DFT results

DFT (LDA) gives SnGe5Si2 (Pmm2) (remark: doubtful: the gap is so narrow that the bands may be crossed or inverted) a calculated minimum direct energy gap of 0.353 eV.

DFT-HSE06 gives In3BSbPAs2 (Cm) a cell volume per atom of 25.0 A^3/atom.

DFT-PBEsol gives cubic Zn$_3$PtSn$_8$ (Pm-3m, cubic) a formation energy from the elements of -0.06 eV per atom.

rVV10 gives orthorhombic Au$_2$SnTe$_3$ (Cmc2$_1$, orthorhombic) (remark: doubtful: the cells may differ in a second way, such as a distortion that only some of them made, so their differences needn't come from the stated change; without LO-TO splitting) a top zone-centre optical mode of 162 cm-1.

DFT-PBEsol gives tetragonal RbLiZnSe$_2$ (I-4m2, tetragonal) a static dielectric constant ε$_0$ of 10.3.

PET-OMat-S (machine-learned potential) predicts that monoclinic Sc$_2$SnSe$_4$ (C2/m, monoclinic) has a cell volume per atom of 27.0 A^3/atom.

PET-OMAD-S (machine-learned potential) predicts that rhombohedral MgHg$_4$S$_5$ (R3m, rhombohedral) has a bulk modulus of 58 GPa.

DFT-r2SCAN predicts that rhombohedral Li$_3$AgCl$_4$ (R3m, rhombohedral) (-1% (0001) biaxial strain) has a lattice strain Δd/d$_0$ of the (0001) planes of 0.826 %.

DFT-HSE06 predicts that CdScAsSe (R3m) (on the lattice of CdYAsSe) has a calculated minimum direct energy gap of 2.483 eV.

DFT-r2SCAN predicts that monoclinic CaGaAlSe$_2$S$_2$ (P2$_1$, monoclinic) (+0.8% (010) biaxial strain) has a calculated electronic band gap of 1.71 eV.

DFT-PBEsol predicts that orthorhombic Al$_4$P$_3$As (Amm2, orthorhombic) (-1.5% (010) biaxial strain) has a ΔE vs. the undeformed cell of 5.069 meV/atom and a mean in-plane stress (negative in compression) of -2.542 GPa.

r2SCAN+rVV10 gives rhombohedral Zr$_2$PdN (R-3m, rhombohedral) a cell volume per atom of 15.7 A^3/atom.

DFT-r2SCAN predicts that rhombohedral Sr$_2$RuGa (R3m, rhombohedral) has a cell volume per atom of 33.0 A^3/atom.

DFT-r2SCAN gives beta-TeO$_3$ (remark: doubtful: two programs disagree under PBEsol) a cell volume per atom of 11.5 A^3/atom. In the lab, it shows a volume of 11.35 Å³/atom (diffraction).

r2SCAN+D3(BJ) predicts that trigonal TaPtS$_3$Se (P3m1, trigonal) has a wavenumber of the lowest-lying optical phonon at the Brillouin zone centre (negative if imaginary) of 17.62 cm-1.

DFT (LDA) gives cubic Ni$_2$Si (Fm-3m, cubic) an electronic density of states near the Fermi level (within about 0.2 eV) of 0.661 states/eV per atom and an average Fermi velocity of 4.439 10⁵ m/s.

DFT (LDA) predicts that hexagonal MgPbS$_2$ (P6$_3$mc, hexagonal) has an orientationally averaged effective hole mass (harmonic average) of 0.882 m0, an isotropic shear modulus μ (Hill approximation) of 13.13 GPa, an aggregate Young's modulus Y (VRH) of 36.29 GPa, an elastic tensor component C$_{11}$ of 67.03 GPa and an elastic tensor component C$_{12}$ of 43.60 GPa.

DFT-PBEsol predicts that orthorhombic In$_3$AlP$_3$As (Amm2, orthorhombic) (-1.2% (010) biaxial strain) has a wavenumber of the lowest-lying optical phonon at the Brillouin zone centre (negative if imaginary) of 47.57 cm-1.

r2SCAN+rVV10 gives beta-oxalic acid (C$_2$H$_2$O$_4$) (under 4 GPa) a calculated electronic band gap of 3.60 eV.

DFT-r2SCAN predicts that rhombohedral BaSrNBr (R3m, rhombohedral) (remark: without LO-TO splitting) has a top zone-centre optical mode of 376 cm-1.

DFT (LDA) predicts that tetragonal KC$_2$S$_2$ (I4/mmm, tetragonal) has a formation energy from the elements of -0.19 eV per atom.

rev-vdW-DF2 predicts that orthorhombic Sb$_2$Te$_5$ (Fdd2, orthorhombic) (remark: doubtful: it includes the strain energy of another functional's geometry) has a formation energy from the elements of 0.08 eV per atom.

DFT-r2SCAN gives orthorhombic CdBe$_2$S$_2$Se (Imm2, orthorhombic) (+1.6% uniaxial strain parallel to [100]) a d$_{max}$ from Se to its first coordination shell of 2.241 angstrom and an average strain perpendicular to the loading direction of -0.350 %.

DFT-PBEsol gives stannite Cu$_2$HgSnS$_4$ (-1.5% (001) biaxial strain) a calculated electronic band gap of 0.00 eV. Experiment gives unstrained Cu2HgSnS4 (I-42m) a band gap of 0.83 eV (powder, UV/Vis/NIR diffuse reflectance).